DFT results

## ordered Na$_{0.75}$Li$_{0.25}$S (11$\bar{2}$0) [P$\bar{6}$m2], film 10.8 angstroms in thickness
vdW-DF results
electron affinity χ: 2.86 eV

## BiSbSTe$_{2}$ [R3m], Se$_{\mathrm{S}}$, substituted fraction x = 1/7
MACE-MPA-0 (machine-learned potential) results
remark: doubtful: it includes the strain energy of another functional's geometry
substitutional energy: -0.08 eV

## Al5InSbAs4P [Cm]
SevenNet-0 (machine-learned potential) results
mean atomic volume: 24.8 Å³/atom

## ZnSiPAs (11$\bar{2}$0) [R3m], film 3.9 angstroms in thickness
GGA-PBE results
calculated band-gap energy: 0.49 eV

## orthorhombic PtSi
GGA-PBE results
mean atomic volume: 15.4 Å³/atom
experimental value: volume 14.95 Å³/atom (diffraction)

## ordered Al$_{0.5}$In$_{0.5}$N [P3m1]
RPBE results
remark: doubtful: it includes the strain energy of another functional's geometry
enthalpy of mixing ΔH$_{mix}$ from the P63mc end members AlN and InN: 135.9 meV/atom

## Zr$_{3}$TaSe$_{8}$ [P2/m], isolated sheet, 1 monolayer
optB88-vdW results
density of electronic states g(E) within roughly 0.2 eV on either side of the Fermi level: 0.317 states/eV per atom

## ordered Ge$_{0.25}$Si$_{0.75}$O$_{2}$ [Cmmm], Al$_{\mathrm{Si}}$ (site 2 of 2), substituted fraction x = 1/6
r²SCAN results
substitutional energy: 0.90 eV

## MgV$_{2}$O$_{6}$ (110) [C2/m], film 6.4 angstroms in thickness
PBE+U results
electron affinity χ: 4.41 eV

## ordered W$_{0.6}$Mo$_{0.4}$Si$_{2}$ [Fmmm]
GGA-PBE results
a-axis length: 4.561 angstrom
unit cell dimension b: 7.869 angstrom
unit cell dimension c: 22.80 angstrom
density: 8.311 g/cc
average nearest-neighbor distance: 2.607 angstrom
closest atom–atom distance: 2.597 angstrom

## ScNbPTe$_{2}$ [R3m], isolated sheet, layer count 3
LDA results
density of electronic states g(E) within roughly 0.2 eV on either side of the Fermi level: 0.710 states/eV per atom

## bridgmanite (MgSiO$_{3}$), V$_{\mathrm{O}}$ (q = 0) (next to 2 Si), 40-atom supercell, elemental reference states
MACE-MPA-0 (machine-learned potential) results
formation energy: 6.62 eV

## SrCuO2 [Cmcm]
GGA-PBEsol results
density of electronic states g(E) within roughly 0.4 eV on either side of the Fermi level: 0.172 states/eV per atom

## NbN (110) [I4$_{1}$md], film 6.1 angstroms in thickness
r²SCAN results
IP: 2.93 eV

## ordered Hf$_{0.5}$Zr$_{0.5}$O$_{2}$ (010) [Pmmn], film 5.4 angstroms in thickness
HSE06@PBE results
IP: 5.83 eV

## Heusler VCo$_{2}$Si (110), film 4.0 angstroms in thickness
RPBE results
density of electronic states g(E) within roughly 0.2 eV on either side of the Fermi level: 0.819 states/eV per atom
electron spin polarization in an energy window around E$_{F}$: -13.93 %
maximum atom-resolved spin moment: 0.447 μ_B